{"compound": "NaK4Cl5", "space_group": "R-3m", "system": "-1.2% biaxial strain in the (0001) plane", "method": "MACE-MPA-0 (machine-learned potential)", "average volume per atom [Å3/atom]": 30}
{"compound": "Cd6Te5Se", "space_group": "P31m", "system": "+2.4% biaxial strain in the (0001) plane", "method": "GGA-PBE", "conduction-band effective mass [m₀]": 0.05}
{"compound": "SiC", "space_group": "P3m1", "method": "GGA-PBEsol", "average volume per atom [Å3/atom]": 10, "experimental value": "SiC (R3m): volume = 10.35 Å³/atom (diffraction)"}
{"compound": "AlInCu2O4", "space_group": "P-3m1", "method": "SevenNet-0+D3(BJ) (machine-learned potential)", "average volume per atom [Å3/atom]": 12}
{"compound": "SnBaCs2Br2Cl4", "space_group": "I4/mmm", "method": "PET-MAD-S 1.6 (machine-learned potential)", "average volume per atom [Å3/atom]": 41}
{"compound": "GeBiSbTe4", "system": "sheet, +1% biaxial strain in its plane", "method": "revPBE", "remark": "doubtful", "VBM depth below vacuum [eV]": 5.2}
{"compound": "ZnGeN2", "space_group": "R3m", "method": "DFT-LDA", "elastic stiffness coefficient c44 [GPa]": 75.22, "Hill-averaged Poisson ratio": 0.294, "aggregate compressional wave velocity VP [km s⁻¹]": 6.875, "transverse elastic wave velocity in the polycrystal [km s⁻¹]": 3.713, "Debye characteristic temperature from elastic data [K]": 551.1}
{"compound": "AlGaInAs3", "space_group": "P3m1", "system": "+1.8% shear strain between [0001] and [11-20]", "method": "HSE06@PBE", "theoretical energy band gap [eV]": 0.9}
{"compound": "antiperovskite GaMn3C", "system": "spins ferromagnetic", "method": "GGA-PBE", "a-axis lattice constant [Å]": 3.809, "ρ_calc [g/cm3]": 7.410, "⟨dNN⟩ [Å]": 2.062, "experimental value": "GaMn3C (Pm-3m): a = 3.891 Å (polycrystal, X-ray diffraction)"}
{"compound": "RePbSe4", "space_group": "P3m1", "system": "at 0.5 GPa", "method": "rev-vdW-DF2", "a-axis lattice constant [Å]": 3.706, "c lattice constant [Å]": 11.82, "ρ_calc [g/cm3]": 8.375, "⟨dNN⟩ [Å]": 2.690, "⟨dNN⟩ (Pb site, 6-fold coordination) [Å]": 2.816}
{"compound": "ZrTiNbN3", "space_group": "P3m1", "system": "+5.4% shear strain between [11-20] and [0001]", "method": "rev-vdW-DF2", "density of states N(E) averaged over approximately EF ± 0.2 eV [states/eV per atom]": 0.398}
{"compound": "WTi", "space_group": "P2_1/m", "system": "+1.5% biaxial strain in the (001) plane, other dimensions held", "method": "GGA-PBEsol", "wavenumber of the lowest-lying optical phonon at the Brillouin zone centre (negative if imaginary) [cm⁻¹]": 128.1}